PBE+D3(BJ) gives Sb2Se2Te (space group R-3m, rhombohedral) an atomic volume of 27.9 Å³/atom. Experiment gives Sb2Se2Te (R3m) a volume of 28.79 Å³/atom (diffraction).

DFT (LDA) gives Al2SeS (space group P-6m2, hexagonal) a hole effective mass (harmonic mean over directions) of 0.478 m0.

HSE06@PBE gives BeCd4Se2Te3 (space group Cm, monoclinic) (+2% [001] uniaxial strain) a theoretical VBM–CBM gap of 1.25 eV.

TPSS predicts that Ca7La (space group P-6m2, hexagonal) has an average DOS within approximately ±0.2 eV of the Fermi level of 1.518 states/eV per atom.